First-principles data

Within r²SCAN+D3, perovskite KCuF3 (I4/mcm) (remark: with HSE06's ε∞) is found to have a highest zone-center phonon frequency with LO-TO splitting of 574 cm^-1.
Ge3 Ti5 (No. 193) was studied in revPBE, where its local spin moment on Ti equals 0.00 μ_B.
Heusler Ni2TiGa (Fm-3m) was studied in r2SCAN meta-GGA, where its cohesive energy per atom equals 4.75 eV atom⁻¹.
Within revPBE+D3, h-yttrium manganite (No. 185) is found to have a mean atomic volume of 12.4 Å3/atom. As measured, YMnO3 (P63cm) has a volume of 12.41 Å³/atom (293 K, diffraction).
calcium metaniobate (No. 60) (at the r2SCAN geometry) was studied in G₀W₀@PBE, where its calculated E<sub>gap</sub> equals 5.69 eV.
silicon tetraiodide (No. 205) was studied in r²SCANh, where its calculated smallest direct gap equals 3.91 eV.
delafossite copper indium oxide was studied in vdW-DF-cx, where its mean atomic volume equals 13.7 Å3/atom. In the lab, CuInO2 (R-3m) shows a volume of 13.60 Å³/atom (diffraction).
L12 LuPt<sub>3</sub> (No. 221) was studied in DFT-LDA, where its mean atomic volume equals 15.9 Å3/atom. In experiments on it, the volume is 16.33 Å³/atom (diffraction).